Simulation summary

Crystal; Space group; System; Method; Atomic volume [Å³/atom]; measured
AgCuSn4; P4/mmm; -; MACE-MPA-0 (machine-learned potential); 25.0; -
Hg2SnGeP4; I-4; -; PBEsol+D3(BJ); 22.9; -
Mg2ScAg; F-43m; -; MACE-MPA-0 (machine-learned potential); 20.7; -
LiCaBN2; I-4m2; -; PBEsol; 15.9; -
NiSi2; Fm-3m; +1% uniaxial strain along [110]; optB88-vdW; 13.6; unstrained NiSi2 (Fm-3m): volume = 13.17 Å³/atom (diffraction)
KAgO2; Pmmm; -; SevenNet-l3i5+D3(BJ) (machine-learned potential); 16.1; -
Nb2TiMo; Cmm2; -; MACE-MPA-0 (machine-learned potential); 17.3; -
Zr2NbVW2; C2/m; -; PET-OMAD-S (machine-learned potential); 18.0; -
RuCu4Al5; P4/m; -; LDA; 12.6; -
Zr3MoC2N2; P-6m2; -; r2SCAN; 11.7; -
Pt3Cd2; P-3m1; -; PBEsol; 16.3; -
Ge3Si11; R3m; +1.6% uniaxial strain along [1-100]; Tersoff (force field); 20.7; -